How well do first-principles methods describe PrOs2Si2 (I4/mmm)?

Volume. Calculations give 17.73 Å³/atom with DFT (PBE) and 17.56 Å³/atom with r2SCAN meta-GGA. Experiment gives 17.20 Å³/atom (diffraction).